[HSE06 hybrid DFT] Bi1 Cl6 Ga1 [R-3, No. 148]: calculated band gap = 3.52 eV
[PET-OMat-S (machine-learned potential)] ordered Si0.5Ge0.25Sn0.25 [P2/m, No. 10], +0.5% biaxial strain in the (010) plane: mean atomic volume = 24.9 Å³/atom
[r2SCAN meta-GGA] trirutile Ta2VO6, +3% biaxial strain in the (001) plane, other dimensions held (remark: not the ground state): highest spin moment of any atom = 2.500 μB, median energy of optical transitions = 5.206 eV, E(ε) − E(0) = 27.22 meV per atom, mean in-plane stress σ∥ (positive = tensile) = 12.00 GPa
[DFT (PBEsol)] Mg6 Se1 Te5 [C2/m, No. 12]: calculated band gap = 0.52 eV
[HSE06 hybrid DFT] As1 Ga6 P2 Sb3 [P3m1, No. 156]: calculated band gap = 0.28 eV
[optPBE-vdW] Co1 Nb4 Ni1 W2 [R-3m, No. 166], +2% biaxial strain in the (0001) plane: average DOS within approximately ±0.2 eV of the Fermi level = 0.906 states/eV per atom, spin polarization near EF = 16.53 %, highest spin moment of any atom = 1.063 μB
[DFT-LDA] Cu2 Nb1 Ti3 [P4/mmm, No. 123]: average DOS within approximately ±0.2 eV of the Fermi level = 1.465 states/eV per atom
[r2SCAN meta-GGA] ordered Ba0.25Sr0.75ZrO3 [Amm2, No. 38]: mean atomic volume = 14.2 Å³/atom
[DFT (PBEsol)] Ga1 Gd1 Hg1 [P63/mmc, No. 194]: ρ_calc = 10.81 g cm⁻³, nearest-neighbor distance averaged over all atoms = 2.844 Å, unit-cell parameter a = 4.612 Å, unit-cell edge length c = 7.132 Å, mean distance d_avg of the 3 nearest atoms from the Hg site = 2.663 Å
[DFT (PBEsol)] Cu1 Ru3 Y2 [R-3m, No. 166]: average DOS within approximately ±0.2 eV of the Fermi level = 1.035 states/eV per atom
[vdW-DF-C09] Ag1 Cr1 Na1 O4 [I-4, No. 82]: calculated band gap = 1.82 eV
[DFT (PBEsol)] C4H10F4GeS2 [P21/c, No. 14], at 6 GPa (remark: doubtful): direction-averaged hole mass mh (harmonic mean) = 6.447 m_e
[vdW-DF-cx] F6 Fe1 K1 [R-3, No. 148] (remark: doubtful: it includes the strain energy of another functional's geometry): formation energy = -2.37 eV atom⁻¹
[r2SCAN meta-GGA] Au1 Ni3 Sn2 [P63/mmc, No. 194]: mean atomic volume = 16.5 Å³/atom
[DFT-LDA] Ag2 Al1 Au1 [P4/mmm, No. 123]: average DOS within approximately ±0.2 eV of the Fermi level = 0.273 states/eV per atom, Fermi velocity averaged over the Fermi surface = 9.566 10⁵ m/s
[DFT (PBEsol)] β-MgMoO4 [C2/m, No. 12]: mean atomic volume = 13.4 Å³/atom; vs experimental value: volume = 13.23 Å³/atom (293 K, diffraction)